tantalum tungsten rhenium phosphide (Ta2WReP4) (#187); SevenNet-l3i5 (machine-learned potential); E_f -0.6 eV atom⁻¹
beryllium silver lead sulfide (BeAg2PbS4) (#82); PET-OMAD-S (machine-learned potential); atomic volume 21 Å³/atom
La-Ir-Cu-Zn compound LaIrCuZn (#160), using the SrIrCuZn cell parameters; r2SCAN meta-GGA; minimum optical phonon frequency ω_min at the Γ point (imaginary modes negative) 58.71 cm⁻¹
Sr-Pb compound Sr2Pb (#225); DFT (PBEsol); bulk modulus B 25 GPa
ZnBeGe2N4 (#82); BEEF-vdW (remark: without LO-TO splitting); ω_max(Γ) 720 cm⁻¹
indium gallium phosphide (InGa6P7) (#160), (0001) biaxial strain, ε = -2%; r2SCAN meta-GGA; strain-induced change in total energy 10.52 meV/atom; mean biaxial stress (tension positive) -4.143 GPa
Ba2OBrI (C2/m); DFT (PBEsol) (remark: without LO-TO splitting); ω_max(Γ) 407 cm⁻¹
HgCd5STe5 (#156); Stillinger-Weber (force field); c44 18.85 GPa; νH 0.300; aggregate compressional wave velocity VP 3.450 km/s; polycrystalline shear wave velocity 1.843 km/s; Debye temperature from elastic wave velocities 192.5 K
AgHg2InS4 (Cm); HSE06 hybrid DFT; calculated bandgap energy 0.7 eV
Ba3Sr2SnS6 (C2); DFT (PBEsol); isotropic shear modulus μ (Hill approximation) 26.36 GPa; Hill Young's modulus EH 66.75 GPa; νH 0.266; aggregate compressional wave velocity VP 4.380 km/s; polycrystalline shear wave velocity 2.473 km/s
WPd2 (Immm); r2SCAN meta-GGA (remark: without LO-TO splitting); ω_max(Γ) 223 cm⁻¹
Pb4GeSn3 (#35); r2SCAN meta-GGA; unit-cell parameter a 9.319 Å; unit-cell parameter b 9.419 Å; unit-cell parameter c 6.721 Å; density 7.080 g/cc; ⟨dNN⟩ 2.806 Å; min. Pb–1NN distance 2.789 Å
B2CSe (#122); DFT (PBEsol); atomic volume 10 Å³/atom
InGaAsSb (#156), +1.5% equibiaxial strain in (11-20), other strain components zero; r2SCAN meta-GGA; minimum optical phonon frequency ω_min at the Γ point (imaginary modes negative) 28.04 cm⁻¹
2H-tungsten disulphide, under 6 GPa pressure; GFN1-xTB (tight binding); atomic volume 16 Å³/atom [experiment: WS2 (P63/mmc) at ambient pressure: volume = 17.68 Å³/atom (diffraction)]
Ga3B2As4Sb (#44); PET-OMat-S (machine-learned potential); isotropic shear modulus μ (Hill approximation) 44.98 GPa; Hill Young's modulus EH 112.4 GPa; νH 0.250; HV (empirical estimate) 6.792 GPa; aggregate compressional wave velocity VP 5.051 km/s; polycrystalline shear wave velocity 2.918 km/s